Simulation summary

La3Ni in Pnma / r2SCAN / atomic volume: 30.5 Å³/atom
PaHI6 in C2/m / r²SCAN+rVV10 / atomic volume: 40.0 Å³/atom
V2Co2GaSb in I-42d / r2SCAN / atomic volume: 14.8 Å³/atom
ScAgIn in P-6m2 / r2SCAN / atomic volume: 20.8 Å³/atom
CaLaPtGa in Amm2 / r2SCAN / atomic volume: 25.6 Å³/atom
Ni2SbO3 in P-1 / r²SCAN+U / atomic volume: 13.8 Å³/atom
K3Sc3HfS8 in R-3m / r2SCAN / atomic volume: 24.2 Å³/atom
CaIr2Al2 in P4/nmm / r2SCAN / atomic volume: 18.0 Å³/atom
RbCuZrS3 in Cmcm / r2SCAN / atomic volume: 22.7 Å³/atom
PbMnF6 in Fm-3m / r²SCAN+U / atomic volume: 19.0 Å³/atom
Ba2PdPt4In3 in P-4m2 / r2SCAN / atomic volume: 23.6 Å³/atom
Sr2Ge2S5 in P21/c / r2SCAN / atomic volume: 24.1 Å³/atom
Ni3FeTe4 in P-43m / r2SCAN / atomic volume: 22.7 Å³/atom
PtGaS in P21 / r2SCAN / atomic volume: 17.3 Å³/atom
Ca2Sb2O7 in Fd-3m / r2SCAN / atomic volume: 12.6 Å³/atom; vs experiment: volume 12.27 Å³/atom (diffraction)
MgRuSi in P4/nmm / r2SCAN / atomic volume: 16.7 Å³/atom